Simulation summary

DFT-r2SCAN predicts that YFePdSi2 (I-4m2) has a density of states N(E) averaged over approximately EF ± 0.2 eV of 0.442 states/eV per atom.
DFT-HSE06 predicts that LiNbO3-type TiNiO3 (remark: not the ground state) has a computed bandgap energy of 3.7 eV.
BEEF-vdW predicts that PdPtNiTe6 (P312) has a formation energy from the elements of -0.3 eV/atom.
rVV10 gives CaGe2P2 (R-3m) a lowest optical phonon frequency at Γ (imaginary shown as negative) of 73.36 cm-1.
SCAN+rVV10 gives Cs3NaTe4 (Immm) (remark: doubtful: it includes the strain energy of another functional's geometry) a formation energy from the elements of -0.9 eV/atom.
DFT-HSE06 gives the (010) surface of Pb3SnSe2Te2 (Cm) (6.6 Å film) an average distance from each atom to its closest neighbor of 2.806 Å, a film thickness measured between the outermost atomic centers of 4.552 Å and a minimum interatomic distance of 2.621 Å.
DFT-PBEsol gives Mo on the Sc site (Mo(Sc)) (site 3 of 3) in Sc5S6 (C2/m) (substituted fraction x = 1/15) a ΔE_sub of 4.0 eV.
DFT-PBEsol predicts that Mg4TeS3 (Amm2) has a total (electronic + ionic) dielectric constant of 7.
DFT-HSE06 predicts that the (010) cotunnite hafnia surface (d_slab = 8.2 Å) has a surface energy of 1.4 J/m².
DFT-r2SCAN predicts that the (100) surface of ZrNiSi (I4/mmm) (11.1 Å film) has a surface energy of 2.4 J/m².
DFT-r2SCAN gives Hf3Zr5C2N2 (C2) a volume per atom of 17 Å³/atom.
As measured, SrRuO3 (Pnma) has a volume of 12.08 Å³/atom (diffraction). DFT-PBEsol predicts that SRO (Imma) has a volume per atom of 12 Å³/atom.
DFT-HSE06 predicts that the (100) ThZn4 surface (I4/mmm) (d_slab = 8.4 Å) has a density of states N(E) averaged over approximately EF ± 0.2 eV of 0.658 states/eV per atom.
DFT-HSE06 gives vanadium on the Mo site (next to 2 Mo, 6 Si and 4 Ta) in TiMo2TaSi4 (Pmm2) (substituted fraction x = 1/8) (remark: doubtful: it includes the strain energy of another functional's geometry) a ΔE_sub of -0.4 eV.
SOGGA predicts that a neutral Cu vacancy (V(Cu)) in TaPt9Cu2 (P4/mmm) (24 atoms/cell) has a density of states N(E) averaged over approximately EF ± 0.4 eV of 0.892 states/eV per atom.
TM gives the (10-10) Mg2ScPd2 surface (P-3m1) (d_slab = 11.7 Å) a workfunction of 3.9 eV.
SevenNet-0 (machine-learned potential) predicts that the (100) Ti2NbGe2 surface (P4/mbm) (d_slab = 10.2 Å) has a surface energy of 2.1 J/m².
r²SCAN+D3(BJ) gives Br on the S site (Br(S)) (site 1 of 3) in HfSn2S6 (P-3m1) (substituted fraction x = 1/24) a ΔE_sub of 0.2 eV.
DFT-r2SCAN gives Ni3AgIn2 (P-6m2) a density of states N(E) averaged over approximately EF ± 0.4 eV of 0.700 states/eV per atom.
DFT-r2SCAN gives Au on the Ni site (Au(Ni)) in Zr2Ti3Ni2 (C2/m) (substituted fraction x = 1/8) a density of states N(E) averaged over approximately EF ± 0.4 eV of 1.039 states/eV per atom.
In experiments on ZrPd3 (P63/mmc), the volume is 15.74 Å³/atom (diffraction). DFT-r2SCAN predicts that D024 ZrPd3 (P63/mmc) has a volume per atom of 16 Å³/atom.
DFT-r2SCAN predicts that an atomically thin sheet of ZnMoF6 (C2/m) (2L) has a max. atomic spin moment ms of 1.259 μ_B.
AM05 gives a neutral B vacancy (site 2 of 2) in InAl2B2As5 (P1) (30-atom cell) a computed largest spacing between adjacent energy levels near the Fermi level of 0.202 eV and a computed energy separation between the highest filled and lowest empty states of 0.000 eV.
DFT-r2SCAN gives AgAuHgO4 (P-1) an enthalpy of mixing ΔH_mix from the I41/a end members Ag2HgO4 and Au2HgO4 of -5.122 meV/atom.